Simulation summary

HSE06 predicts that monoclinic Ag2HgGeSSe3(010) (Cm) (t_film = 16.6 Å) has an ionization energy of 6.4 eV.
HISS+SOC predicts that tetragonal In2AlPSb2(100) (I-4m2) (t_film = 6.6 Å) has an ionization energy of 5.2 eV.
TM predicts that tetragonal HgP2(001) (P4_32_12) (t_film = 19.6 Å) has an ionization energy of 4.8 eV.
HSE06 gives rhombohedral Mg3V2O8(0001) (R-3m) (t_film = 9.1 Å) an ionization energy of 8.0 eV.
HSE06 predicts that rhombohedral BaCaBiBr(10-11) (R-3m) (t_film = 4.5 Å) has an ionization energy of 4.6 eV.
vdW-DF2 predicts that wurtzite CdSe(10-10) (t_film = 7.5 Å) has an ionization energy of 6.0 eV. When CdSe (P63mc) is measured, the ionisation energy is 6.62 eV (photoemission).
PBEsol gives pyrite-type GeN2(001) (t_film = 4.7 Å) an ionization energy of 5.1 eV.
r2SCAN+rVV10 predicts that orthorhombic Zn2HfO4(010) (Pbam) (t_film = 4.8 Å) has an ionization energy of 6.1 eV.
HISS gives orthorhombic NiMoO4(110) (Cmcm) (t_film = 4.7 Å) an ionization energy of 9.2 eV.
WC predicts that cubic Tl2GeF6(110) (Fm-3m) (t_film = 9.0 Å) has an ionization energy of 7.8 eV.
HSE06 gives monoclinic Ca2V2O7(110) (C2/m) (t_film = 11.2 Å) an ionization energy of 7.8 eV.
HSE06 predicts that triclinic Ag2PdSnF8(110) (P-1) (t_film = 11.2 Å) has an ionization energy of 7.8 eV.
r2SCAN predicts that a (101) film of RbIF (~8 Å thick, indexed on the ordered crystal's axes, outermost Rb replaced by Na) has an ionization energy of 5.3 eV.
r2SCAN predicts that neutral Se on the S site (Se(S)) in a sheet of ZnPSeS2 (supercell size: 30 atoms) has an ionization energy of 6.0 eV.
PBEsol gives the (010) surface of TlGeI3 (Pnma) (8.6 Å film) an ionization energy of 5.6 eV.
r2SCAN gives a (111) film of Rb2ZrBr6 (~12 Å thick, indexed on the ordered crystal's axes) an ionization energy of 6.6 eV.
HSEsol+SOC gives a sheet of rhombohedral Y2CBr2 (R-3m) (3-layer) an ionization energy of 6.2 eV.
r2SCAN predicts that rhombohedral SrCaNF(11-20) (R3m) (t_film = 5.4 Å) has an ionization energy of 2.6 eV.
PBEsol predicts that trigonal Ca2MgO3(11-20) (P-3m1) (t_film = 4.9 Å) has an ionization energy of 3.7 eV.
BEEF-vdW gives a sheet of monoclinic InSeF (C2/m) (2-layer) an ionization energy of 6.4 eV.
GAM predicts that monoclinic Sr2FeNbO6(010) (P2_1/c) (t_film = 11.1 Å) (remark: not the ground state) has an ionization energy of 5.1 eV.
WC gives a sheet of HfSnPtS6 an ionization energy of 6.6 eV.
HISS gives rhombohedral Li3CuCl4(11-20) (R3m) (t_film = 5.7 Å) an ionization energy of 7.0 eV.
HISS+SOC gives a sheet of Hf2SSe3 (P2/m) (2 layers) an ionization energy of 6.4 eV.
HISS predicts that a sheet of trigonal CdMn2Br6 (P-31m) (2-layer) has an ionization energy of 7.9 eV.
r2SCAN+rVV10 predicts that the (100) surface of KGeNO (Pca21) (5.7 Å film) has an ionization energy of 4.4 eV.
PBEsol gives the (010) surface of Ba4SbBr5 (C2/m) (4.9 Å film) an ionization energy of 3.8 eV.
r2SCAN gives a (11-20) film of CuIrS2 (~14 Å thick, indexed on the ordered crystal's axes) an ionization energy of 5.4 eV.
HSE06 gives monoclinic AlB5N6(100) (C2) (t_film = 4.0 Å) an ionization energy of 7.4 eV.
BEEF-vdW gives a neutral P vacancy (V(P)) (site 4 of 5) in a sheet of AsP5 (supercell size: 30 atoms) (remark: doubtful) an ionization energy of 5.5 eV.
MVS gives rhombohedral SrUO4(11-20) (t_film = 7.8 Å) an ionization energy of 5.0 eV.
r2SCAN gives orthorhombic La3ScO6(010) (Amm2) (t_film = 4.7 Å) (remark: doubtful: the cell's symmetry or starting geometry may have kept it from a lower structure) an ionization energy of 3.9 eV.